crystal & symmetry & system & functional & remark & me* [m₀] & expt. \\
\hline
β-lithium orthoarsenate & - & ε_biax = +1.5% in the (001) plane & GGA-PBE & - & 0.60 & - \\
ordered In0.25Al0.75N & Cm, monoclinic & - & PBE+D3(BJ) & - & 0.24 & - \\
TaNb2VO10 & Pm & -1% uniaxial strain along [010] & r²SCAN & - & 2.05 & - \\
CsLiZnF4 & P4/mmm, tetragonal & - & mBJ & - & 0.66 & - \\
Mg2ScTaO6 & Pmm2, orthorhombic & - & LDA & doubtful: it relaxed to a cell whose proportions differ from the given one's by over 8% & 0.41 & - \\
hexagonal cadmium(II) selenide & - & ε_biax = -2.4% in the (0001) plane & PBE+D3(BJ) & - & 0.06 & unstrained CdSe (P63mc): electron mass 0.13 m_e (at Γ) \\
WMoS2Se2 & P3m1 & at 1 GPa & GGA-PBE & - & 0.52 & - \\
ScInYN3 & C2/m, monoclinic & - & GGA-PBE & - & 0.30 & - \\
ordered Zr0.5Ti0.5O2 & P-4m2, tetragonal & at 5 gigapascals & LDA & doubtful & 0.89 & - \\
Sn2AlTaO6 & P4/mmm, tetragonal & - & mBJ & doubtful & 0.50 & - \\
cubic SrTiO3 & Pm-3m & at 4.5 GPa & GGA-PBEsol & - & 0.52 & SrTiO3 (Pm-3m): electron mass 1.8 mₑ (roughly, a density-of-states mass, at light doping, below 9 K, from the electronic specific heat, on Nb-doped single crystals) \\
ZrMoO5 & I4mm, tetragonal & - & rev-vdW-DF2 & doubtful & 0.44 & - \\
PbCdSe2 & R-3m & +3% biaxial strain in the (0001) plane & r²SCAN & - & 0.20 & - \\
CuScI3Br & Cm, monoclinic & - & LDA & doubtful: the gap is so narrow that the bands may be inverted & 0.88 & - \\
HgZn5S4Se2 & Cm, monoclinic & - & SCAN & - & 0.15 & - \\
In3AlB2N6 & Cm, monoclinic & at 2.5 gigapascals & SCAN & - & 0.23 & - \\